| Compound | Symmetry | Case | Theory | Remark | Result | experiment |
|---|---|---|---|---|---|---|
| SbGaS2Te | Cc | - | PBEsol | - | a 10.12 Å; b lattice parameter 9.243 Å; lattice constant c 7.187 Å | - |
| YAuBi2 | - | thin film exposing the (101) face, approximately 8 Å in thickness, {112}-oriented with respect to the parent tetragonal axes | rev-vdW-DF2 | - | work function φ 4.34 eV | - |
| Cd4SnS3Te2 | R3m | (11-20) surface, 8.3 Å film | BEEF-vdW | doubtful: it includes the strain energy of another functional's geometry | E_surf 0.09 J m⁻² | - |
| Pt4S3Se3Te2 | Cm | - | r²SCAN+SOC | doubtful: it includes the strain energy of another functional's geometry | formation energy -0.39 eV per atom | - |
| Pd3NiSi4 | Pm | neutral vacant Pd site (site 3 of 3), relative to the pure elements, supercell of 32 atoms | rev-vdW-DF2 | doubtful: it includes the strain energy of another functional's geometry | defect formation energy 1.83 eV | - |
| Fr2ZnTe2 | C2/c | Bi at the Te position, 1/12 substitution | r2SCAN | - | total magnetic moment per cell 1 μB; maximum atom-resolved spin moment 0.338 μB | - |
| Co4ZrNbGe4 | Cmmm | - | SCAN | - | density of electronic states g(E) within roughly 0.4 eV on either side of the Fermi level 0.572 states/eV per atom | - |
| CdS(11-20) slab | R3m | 8.2-Å-thick slab | r²SCAN+D3(BJ) | - | electron affinity χ 4.11 eV | CdS (P63mc): electron affinity = 4.5 eV (n-type) |
| rhombohedral Sb | - | Hf substitutional, 1/54 substitution | r²SCAN+D3(BJ) | - | ΔE_sub 0.76 eV | - |
| Ga2Al6As6BiSb | Cm | - | PBEsol | - | formation energy -0.25 eV per atom | - |
| ZrAu2Ga(110) slab | Fm-3m | 4.6-Å-thick slab | GAM | - | work function φ 4.25 eV | - |
| Zr2TiN2(010) slab | C2/m | 6.9-Å-thick slab | HSE06 | - | density of electronic states g(E) within roughly 0.2 eV on either side of the Fermi level 0.346 states/eV per atom | - |
| Cd4S3Se | R3m | - | HSE06 | - | calculated widest DOS gap near the Fermi level EF 1.675 eV; calculated occupied-unoccupied gap 1.675 eV | - |
| In(11-20) slab | P63/m | 8.8-Å-thick slab | PBEsol | - | work function φ 3.88 eV | In (phase not stated): work function = 4.12 eV (polycrystal or average over low-index faces) |
| Ge5Si | P21 | Sn substituting for Ge (site 2 of 5), 1 in 20 | HSE06 | - | calculated widest DOS gap near the Fermi level EF 0.473 eV; calculated occupied-unoccupied gap 0.473 eV | - |
| ZrO2 | Pnma | - | PBEsol | - | calculated Eg 4.10 eV | ZrO2 (P21/c): band gap = 5.5 eV |